First-principles data

Calculations on KPtH3 (P6_3/mmc) with PBEsol yield a volume of 14.7 Å³/atom.
With PBEsol, we obtain for GaAl3N2P2 (P3m1) (biaxially strained by -0.75% in the (11-20) plane) a volume of 15.1 Å³/atom.
Calculations on C4H20Cl6Ir2O6 (P-1) (P = 2 GPa) with r2SCAN+D3(BJ) yield a volume of 10.0 Å³/atom.
Calculations on In2GaBP4 (Aem2) with HSE06 yield a volume of 20.1 Å³/atom.
With HSE06, we obtain for In4AlAs5 (Cm) a volume of 27.2 Å³/atom.
Calculations on SrZnC2O6 (R-3) with PBEsol yield a volume of 11.5 Å³/atom.
In experiments on C14H8Fe2N6O4S4 (P-1) at ambient pressure, the volume is 12.81 Å³/atom (273 K, diffraction). With HSE06+D3, we obtain for C14H8Fe2N6O4S4 (P-1) (P = 8 GPa) a volume of 9.9 Å³/atom.
Calculations on CuC4P3 (Ima2) with rev-vdW-DF2 yield a volume of 17.8 Å³/atom.
Measurements on unstrained W2B (I4/mcm) find a volume of 12.26 Å³/atom (diffraction). Calculations on W2B (I4/mcm) (-2.25% axial strain in the [001] direction) with PBEsol yield a volume of 12.0 Å³/atom.
With PBEsol, we obtain for NaAc2RuSe6 (Fm-3m) (remark: not the ground state) a volume of 24.5 Å³/atom.
With rev-vdW-DF2, we obtain for Ti2SnSe6 (P-31m) (P = 2 GPa) a volume of 22.1 Å³/atom.
With HSE06, we obtain for Mg4Sn3S7 (Imm2) (P = 2 GPa) a volume of 20.3 Å³/atom.
With SevenNet-0 (machine-learned potential), we obtain for Nb5Mo3 (P4/mmm) (P = 20 GPa) a volume of 16.1 Å³/atom.
Calculations on Al5GaN5As (P1) (biaxially strained by +1.2% in the (001) plane) with HSE06 yield a volume of 12.3 Å³/atom.
With LDA, we obtain for Al3Se2S (P3m1) a volume of 22.9 Å³/atom.
When unstrained RbF (Fm-3m) is measured, the volume is 22.43 Å³/atom (diffraction). Calculations on rock-salt RbF (Fm-3m) (+1% axial strain in the [110] direction) with PBEsol yield a volume of 22.1 Å³/atom.
Calculations on FePd5 (R32) with PBEsol yield a volume of 14.2 Å³/atom.
Calculations on NiPdGe2 (P21/m) with r²SCAN yield a volume of 14.4 Å³/atom.
With PBEsol, we obtain for CaTcF6 (R-3) (biaxially strained by -2% in the (0001) plane) a volume of 17.8 Å³/atom.
Calculations on Pd6In2BiSb (P-6m2) with r²SCAN yield a volume of 19.4 Å³/atom.
With rev-vdW-DF2, we obtain for Sc2S2Se (R-3m) a volume of 22.2 Å³/atom.
Calculations on CoCuAl12 (R-3) with MACE-MPA-0 (machine-learned potential) yield a volume of 15.2 Å³/atom.
With rMS-RPBEl, we obtain for Hf4GaC2Te (P-6m2) a volume of 16.7 Å³/atom.
Calculations on BaScRhO6 (P-31c) (biaxially strained by -2% in the (0001) plane) with r²SCAN yield a volume of 15.3 Å³/atom.